formula, symmetry, case, experiment, theory, remark, volume [Å³/atom]
rhombohedral Ga4BP4Sb, "R3m, No. 160", at 3 GPa, -, HSE, -, 19
rhombohedral ordered Sn1.5Ge1.5C2, "R3m, No. 160", -, -, PET-OMat-S (machine-learned potential), -, 18
tetragonal ordered Si0.5Ge0.5, "P4322, No. 95", +2.4% uniaxial strain along [001], -, GFN1-xTB (tight binding), -, 23
trigonal K2PbF6 (potassium hexafluoroplumbate), "P-3m1, No. 164", -, -, HISS, -, 16
trigonal Al4N3P, "P3m1, No. 156", -, -, LDA, -, 12
rhombohedral calcium yttrium titanium oxide (CaY2TiO6), "R3, No. 146", -, -, r²SCAN, -, 13
cassiterite (stannic oxide), -, -, volume = 11.92 Å³/atom (diffraction), PET-OMAD-S (machine-learned potential), -, 12
orthorhombic ordered ZrSe0.5S0.5, "Imma, No. 74", -, -, HSE, -, 19
monoclinic FeC2N2S2, "C2/m, No. 12", -, "volume = 16.92 Å³/atom (10 K, diffraction)", BEEF-vdW, not the ground state, 18
SrGe2Se3, P-3m1, -, -, HSE, -, 25
monoclinic La4Ti4SiGeO18, "Cm, No. 8", -, -, r²SCAN+D3(BJ)-ATM, -, 13
TaNi6Ga, P-6m2, -, -, r²SCAN, -, 12
tetragonal Li4OI2, "I4/mmm, No. 139", -, -, AM05, -, 19
InBiO3, R-3, -, InBiO3 (Pna21): volume = 13.99 Å³/atom (diffraction), PET-OMat-S (machine-learned potential), -, 15
orthorhombic LiNO2, "Imm2, No. 44", -, -, r²SCAN, -, 10
orthorhombic HfS2 (hafnium disulphide), "Pnma, No. 62", -, -, GGA-PBEsol, -, 17